DFT (PBE) run on TiSi2O6 (I4/mmm) finished: density = 1.60 g/cm³, energy above competing phases = 22 meV/atom, cohesive energy = 6.54 eV/atom
HSE06 hybrid DFT run on ThClF3 (P-6m2) finished: formation energy = -3.68 eV/atom
DFT (PBEsol) run on V2As (Pmmn) finished: volume = 13.5 Å³/atom
r2SCAN meta-GGA run on ZrTlF6 (R-3) finished: theoretical band gap = 0.73 eV
DFT (PBE) run on Os2ErSi2 (I4/mmm) finished: bulk modulus = 174 GPa
r2SCAN meta-GGA run on FeTi4Si3 (I4/mcm) finished: volume = 14.3 Å³/atom
r2SCAN meta-GGA run on D022-type trinickel aluminide finished: largest atomic moment = 0.40 μB, magnetisation = 0.21 T, size of the spin polarisation at Fermi level = 71 %, lead of parallel spins over the best other order = 5 meV per magnetic atom; vs experiment: Ni3Al (Pm-3m): saturation moment per atom = 0.0563 μB (magnetization measurement); Ni3Al (cubic Cu3Au type (L1_2), Pm-3m): ordered moment = 0.075 μB (for Ni, magnetisation)
HSE06 hybrid DFT run on CdHgS2 (I-42d) finished: theoretical band gap = 1.25 eV
r2SCAN+U run on KFeO2 (potassium monoferrite) (Pnma) finished: formation energy = -1.78 eV/atom; vs experiment: KFeO2 (Pbca): formation enthalpy = -691 kJ/mol (298 K, thermochemical tables)
r2SCAN meta-GGA run on GdLiRb2Cl6 (Fm-3m) (remark: the magnetic order is undecided) finished: largest atomic moment = 6.94 μB, magnetisation = 0.29 T, lead of parallel spins over the best other order = 0.0 meV per magnetic atom
r2SCAN meta-GGA run on Fe4KS5 (C2/m) finished: largest atomic moment = 3.11 μB, magnetisation = 0.00 T, lead of parallel spins over the best other order = -367 meV per magnetic atom
PBEsol+U+V (U and V by linear response) run on CsCoCl3 (cesium trichlorocobaltate(II)) (Pm-3m), element: Co finished: largest moment of an atom by PBEsol+U+V = 2.69 μB